DFT results

v2-sregTM gives yttrium nickel boride (YNi3B2) [P6/mmm, No. 191] (on the lattice of YRh3B2) a mean density of states in a window of roughly ±0.2 eV centred on E_F of 0.694 states/eV per atom and a largest on-site spin moment of 0.000 μB.
DFT-PBEsol predicts that Mg3Zn3S2Se4 [P3m1, No. 156] has a crystallographic density D_x of 3.895 g/cc, an average nearest-neighbor distance of 2.434 angstrom, a lattice constant a of 4.024 angstrom, a unit cell dimension c of 19.73 angstrom and a mean distance d_avg of the 4 nearest atoms from the Mg site of 2.485 angstrom.
HISS predicts that gadolinium platinum germanide (GdPt3Ge) [P4mm, No. 99] has a speed of sound (shear waves, polycrystal) of 2.052 km/s and an elastic-constant Debye temperature T_D of 257.9 K.
SevenNet-0 (machine-learned potential) gives LaYSiN2O2 [P3m1, No. 156] (remark: without LO-TO splitting) a highest-frequency Γ mode without LO–TO splitting of 1100 1/cm.
DFT-r2SCAN gives Ag3CuY4Te8 [P-4] (on the lattice of Ag3CuIn4Te8) an electron effective mass m* of 1.07 mₑ.
DFT-PBEsol gives CdSc4Ir2 [R-3m] a lowest zone-centre optic mode frequency (negative when imaginary) of 79.13 1/cm.
DFT-r2SCAN predicts that B2 TiPd [Pm-3m] (at 7.5 GPa) has an average volume per atom of 15.1 A^3/atom. As measured, TiPd (Pm-3m) at ambient pressure has a volume of 16.08 Å³/atom (diffraction).
DFT (LDA) gives In2SnF4 [I4/mmm] an elastic constant C13 of 27.79 GPa, an elastic constant C33 of 48.79 GPa, an elastic constant C44 of 21.40 GPa, a Hill-averaged Poisson ratio of 0.307, a longitudinal acoustic velocity (polycrystalline average) of 3.292 km/s and a speed of sound (shear waves, polycrystal) of 1.737 km/s.
DFT-HSE06 gives Sn2Ge2SeSTe2 [Pm, No. 6] (at 3 GPa) an average volume per atom of 25.3 A^3/atom.
SevenNet-0 (machine-learned potential) gives intermetallic CoIr2Pd3 [R32, No. 155] a heat of formation of 0.10 eV/atom.
MACE-MPA-0 (machine-learned potential) predicts that cesium rhodium oxide (Cs3RhO4) [I4/mmm, No. 139] has a heat of formation of -1.18 eV/atom.
DFT-PBEsol predicts that strontium tin titanium oxide (SrSn3Ti4O12) [Amm2, No. 38] (at 4 GPa) has a harmonic mean of the directional hole effective masses of 0.574 mₑ.